We ran SevenNet-0 (machine-learned potential) on TiNiGa (space group P-62m) and found that its E_f is -0.59 eV/atom.
When NaCu₄S₃ (space group P4/mmm) is calculated with r²SCAN, the E_f is -0.47 eV/atom.
We ran GGA-PBE on WMoGe₂Si₂ (space group P4mm) and found that its E_f is -0.20 eV/atom.
We ran GGA-PBEsol on Cd₆Hg₂S₃Se₅ (space group R3m) and found that its E_f is -0.39 eV/atom.
We ran WC on TaNbC (space group P2₁/m) (remark: doubtful: it includes the strain energy of another functional's geometry) and found that its E_f is -0.62 eV/atom.
When shandite-type Rh₃Pb₂S₂ is calculated with optB88-vdW, the E_f is -0.45 eV/atom.
When GaAlN₂ (space group P-6m2) is calculated with PET-OMat-S (machine-learned potential), the E_f is -0.78 eV/atom.
We ran PBE+U on Ni4OF6 (space group P63mc) and found that its E_f is -1.88 eV/atom.
Experimentally, CaZrO3 (Pnma) has a formation enthalpy of -1767 kJ/mol (298 K, Kubaschewski's thermochemical tables). We ran MACE-MPA-0+D3(BJ) (machine-learned potential) on cubic CaZrO3 (space group Pm-3m) (started as Cmmm) and found that its E_f is -3.29 eV/atom.
When Ca₂ZrPbO₆ (space group P4/mmm) is calculated with GGA-PBE (remark: doubtful: it includes the strain energy of another functional's geometry), the E_f is -2.29 eV/atom.
When Ge2SnSiN4 (space group I-4) is calculated with r2SCAN+SOC (remark: doubtful: it includes the strain energy of another functional's geometry), the E_f is 0.26 eV/atom.
We ran GGA-PBEsol on In2MnPbTe4 (space group I-42m) and found that its E_f is -0.10 eV/atom.
When TiMo₃N₂ (space group Imm2) is calculated with BLYP (remark: doubtful: it includes the strain energy of another functional's geometry), the E_f is -0.52 eV/atom.
As measured, CaGa2 (P63/mmc) has a formation enthalpy of -116 kJ/mol (give or take 0.05, at 298 K, by liquid-gallium solution calorimetry). When CaGa₂ (space group Fd-3m) is calculated with PET-OMat-S (machine-learned potential), the E_f is -0.44 eV/atom.
When W₄Se₅Te₃ (space group P3m1) is calculated with DFT-LDA (remark: doubtful: it includes the strain energy of another functional's geometry), the E_f is -0.36 eV/atom.
When KBiSn₂O₆ (space group C2/m) is calculated with GGA-PBE, the E_f is -1.41 eV/atom.
We ran GGA-PBEsol on CsCl-type lithium auride (space group Pm-3m) and found that its E_f is -0.51 eV/atom.
We ran GGA-PBEsol on Cd₂SSe (space group R-3m) and found that its E_f is -0.50 eV/atom.
When CaCdSn₂ (space group P4/mmm) is calculated with GGA-PBE, the E_f is -0.36 eV/atom.
We ran GGA-PBE on ReMoWSe₉ (space group P3m1) and found that its E_f is 0.20 eV/atom.
When MgLa₂SiO₆ (space group P4/mmm) is calculated with SevenNet-l3i5 (machine-learned potential), the E_f is -3.01 eV/atom.
Experimentally, TaN (phase not stated) has a formation enthalpy of -58.2 kcal/mol (298 K). We ran PET-MAD-S 1.6 (machine-learned potential) on tantalum nitride (space group P6₃/mmc) and found that its E_f is -1.08 eV/atom.
We ran r²SCAN on LiV₂O₅ (space group Pnma) and found that its E_f is -2.63 eV/atom.
We ran GGA-PBE on Li₂NbBiO₆ (space group R3) (R3-type order, 50% pairs of dissimilar atoms) (remark: doubtful: it includes the strain energy of another functional's geometry) and found that its E_f is -1.74 eV/atom.
When SrHfSi₃O₉ (space group P-6c2) is calculated with MACE-MPA-0 (machine-learned potential), the E_f is -3.23 eV/atom.
When CuCdSn₂O₆ (space group R3) is calculated with GGA-PBE, the E_f is -1.23 eV/atom.
When Tl₄Ga₄SSe₇ (space group P3m1) is calculated with r2SCAN+D3(BJ), the E_f is -0.42 eV/atom.
When In₆Sb₅N (space group P31m) is calculated with r²SCAN, the E_f is -0.13 eV/atom.
When CoNiSi₄ (space group P4/mmm) is calculated with GGA-PBEsol, the E_f is -0.56 eV/atom.
In the lab, PbTiO3 (macedonite, P4mm) shows a formation enthalpy of -1198.7 kJ/mol (298.15 K). We ran SevenNet-l3i5+D3(BJ) (machine-learned potential) on PbTiO3 (space group R3m) and found that its E_f is -2.36 eV/atom.
When YScN₂ (space group P4/mmm) is calculated with PW91, the E_f is -1.79 eV/atom.
When Sr₂TiMnO₆ (space group P4/mmm) is calculated with GGA-PBE (remark: not the ground state; doubtful: it includes the strain energy of another functional's geometry), the E_f is -2.63 eV/atom.